Formula	Space group	Functional	Remark	Result	lab value
Fm-3m CoSi2(110) on Pnma Sb2S3(101)	-	r²SCAN+rVV10 with HSE06 band edges	this method failed a lab check: a barrier's change between two metals on one substrate	n-type Schottky barrier 1.10 eV; p-type Schottky barrier 0.684 eV	-
I4$_1$md niobium arsenide (101)/F$\bar{4}$3m indium arsenide (110) stack	-	r²SCAN+rVV10 with HSE06 band edges	this method failed a lab check: a barrier's change between two metals on one substrate	n-type Schottky barrier -0.330 eV; p-type Schottky barrier 0.621 eV	-
Pm$\bar{3}$m rubidium auride (110) grown on Fd$\bar{3}$m germanium(100), fit 3	-	r²SCAN+rVV10	-	minimum interfacial distance 2.46 angstrom; interfacial dipole energy -2.05 eV	-
Si0.09375Ge0.90625/Hg0.125Zn0.125Mg0.75S on GaAs(110)	-	HSE06+SOC	-	VBO (first layer relative to the second layer) 2.51 eV; theoretical E$_g$(first layer) 0.745 eV; theoretical E$_g$(second layer) 3.32 eV	-
Fm$\bar{3}$m palladium(111) grown on R3m molybdenum disulfide (0001)	-	r²SCAN+rVV10	this method failed a lab check: work of separation	ideal work of separation (W$_{sep}$) 1.39 J/m^2	-
P6$_3$/mmc Ta$_2$GaC(0001) grown on P6/mmm titanium diboride (10$\bar{1}$1), fit 3	-	r²SCAN+rVV10	-	ideal work of separation (W$_{sep}$) 4.92 J/m^2; minimum interfacial distance 2.19 angstrom; Φ(film) − Φ(substrate) 0.422 eV	-
Fm$\bar{3}$m silver(100)/Ia$\bar{3}$ gadolinium oxide (110) stack	-	r²SCAN+rVV10 with HSE06 band edges	this method failed a lab check: a barrier's change between two metals on one substrate; 4f levels left out	n-type Schottky barrier 2.37 eV; p-type Schottky barrier 3.02 eV	-
Fm$\bar{3}$m tantalum carbide (100) grown on P4$_2$/mnm cobalt(II) fluoride (110)	-	r²SCAN+rVV10	this method failed a lab check: work of separation	ideal work of separation (W$_{sep}$) 1.18 J/m^2	-
P$\bar{4}$m2 AlInP$_2$(100) [zincblende (110)] grown on I4/mmm Ba$_2$ZrO$_4$(001)	-	r²SCAN+rVV10	-	ideal work of separation (W$_{sep}$) 0.808 J/m^2; minimum interfacial distance 1.73 angstrom; interfacial dipole energy 2.64 eV	-
I41/amd HfSiO4(110) on P42/mnm MnF2(101)	-	r²SCAN+rVV10 with HSE06 band edges	-	VBO (film relative to the substrate) -0.862 eV; CBO (film relative to the substrate) 1.61 eV	-
R3m InGaZnO4(11-20) on Pnma LaAsTe(001)	-	r²SCAN+rVV10 with HSE06 band edges	-	VBO (film relative to the substrate) -2.96 eV; CBO (film relative to the substrate) -0.428 eV	-
Pnma strontium yttrium oxide (100)/Fd$\bar{3}$m germanium(111) interface, fit 3	-	r²SCAN+rVV10 with HSE06 band edges	-	VBO (film relative to the substrate) -2.92 eV; CBO (film relative to the substrate) 1.71 eV	-
junction between SrHf$_{0.5}$Sn$_{0.5}$O$_3$ and SrHf$_{0.75}$Sn$_{0.25}$O$_3$, (001) orientation, at the in-plane lattice constant of BaHf$_{0.75}$Sn$_{0.25}$O$_3$	-	a dielectric-dependent hybrid+SOC	this method failed a lab check: barrier for electrons	CBO (second layer relative to the first layer) 0.0120 eV	-
I4/mmm Ca4Sb2O(001) on Fm-3m TmN(100)	-	r²SCAN+rVV10	-	ideal work of separation (W$_{sep}$) 0.816 J/m^2; minimum interfacial distance 2.57 angstrom; interfacial dipole energy 0.717 eV	-
P2$_1$/m hafnium trisulfide (001)/Fd$\bar{3}$m carbon(100) interface, fit 3	-	r²SCAN+rVV10 with HSE06 band edges	-	VBO (film relative to the substrate) -0.529 eV; CBO (film relative to the substrate) -3.90 eV	-
CH on MgAl2S4	-	r²SCAN+rVV10	-	interfacial binding energy (E$_b$) 12.6 meV Å⁻²; d$_{int}$ 2.84 angstrom; interface dipole potential step 0.0233 eV	-
Ho5Ni2Sb	I4/mcm	r²SCAN	-	density ρ 9.36 g/cc; energy relative to competing phases 9 meV/atom; DOS at E$_F$ 0.76 per eV per atom	-
I4/mmm TiAl3(112) on P21/c TaON(100)	-	r²SCAN+rVV10	-	minimum interfacial distance 1.95 angstrom; interfacial dipole energy -0.762 eV	-
F-43m CdS(110) on Pm-3m CsHgF3(110)	-	r²SCAN+rVV10 with HSE06 band edges	-	VBO (film relative to the substrate) 1.64 eV; CBO (film relative to the substrate) 1.42 eV	-
P-1 HfZrO4(001) [baddeleyite (001)] on P42/mnm RuIn3(001), fit 3	-	r²SCAN+rVV10 with HSE06 band edges	-	VBO (film relative to the substrate) -3.98 eV; CBO (film relative to the substrate) 0.826 eV	-
P$\bar{3}$m1 CaMg$_2$Sb$_2$(0001) grown on C2/c Al$_2$Ge$_2$O$_7$(100)	-	r²SCAN+rVV10	-	ideal work of separation (W$_{sep}$) 1.28 J/m^2; minimum interfacial distance 1.92 angstrom; interfacial dipole energy -1.80 eV	-
junction between LaAl$_{0.5}$Lu$_{0.5}$O$_3$ and lead zirconate, (001) orientation, at the in-plane lattice constant of NdScO$_3$	-	a dielectric-dependent hybrid+SOC	this method failed a lab check: barrier for electrons	CBO (second layer relative to the first layer) -2.34 eV	-
orthorhombic SiTe	Cmc2$_1$, No. 36	HSE06	-	theoretical smallest direct gap 1.08 eV; theoretical band gap in the presence of spin-orbit coupling 0.92 eV	SiTe (amorphous): optical gap = 1.24 eV (mobility edge to mobility edge transition, pump-probe reflectivity)
trigonal CuScS$_2$	P3m1, No. 156	r²SCAN	-	theoretical smallest direct gap 1.74 eV	smallest direct gap = 2.3 eV (optical absorption)
cubic Ta$_3$VC$_4$	Pm$\bar{3}$m, No. 221	PBEsol	-	heat of formation -0.6 eV/atom	-
CuPd(110)/strontium fluoride (110) interface	-	r²SCAN+rVV10	this method failed a lab check: a work of adhesion's change between two substrates	separation work 0.580 J/m^2; adhesion work (no more than twice the surface energy of the metal) 0.585 J/m^2; contact angle 134 degrees	-
Cmc2$_1$ tungsten diphosphide (010) grown on Fm$\bar{3}$m titanium nitride (100)	-	r²SCAN+rVV10	-	ideal work of separation (W$_{sep}$) 1.07 J/m^2; minimum interfacial distance 2.61 angstrom; Φ(film) − Φ(substrate) 2.23 eV	-
Imma BaAg$_2$(112) grown on P2$_1$2$_1$2$_1$ silver metasilicate (011)	-	r²SCAN+rVV10	-	minimum interfacial distance 2.49 angstrom; interfacial dipole energy -1.34 eV	-
P$\bar{4}$m2 CdZnTe$_2$(100) [zincblende (110)] grown on P6$_3$/mmc InGaO$_3$(10$\bar{1}$2)	-	r²SCAN+rVV10	-	ideal work of separation (W$_{sep}$) 0.730 J/m^2; minimum interfacial distance 1.91 angstrom; interfacial dipole energy -0.760 eV	-
Fm-3m Ag(110) on R-3m Ba2PCl(0001), fit 2	-	r²SCAN+rVV10	this method failed a lab check: work of separation	ideal work of separation (W$_{sep}$) 0.487 J/m^2	-
Pnnm OsAs$_2$(101)/Fd$\bar{3}$m silicon(100) interface	-	r²SCAN+rVV10 with HSE06 band edges	-	VBO (film relative to the substrate) -0.0454 eV; CBO (film relative to the substrate) 0.0930 eV	-
P$\bar{3}$m1 nickel ditelluride (0001)/Pmc2$_1$ AlInN$_2$(110) [wurtzite (10-10)] stack	-	r²SCAN+rVV10 with HSE06 band edges	this method failed a lab check: a barrier's change between two metals on one substrate	n-type Schottky barrier 0.644 eV; p-type Schottky barrier 1.87 eV	-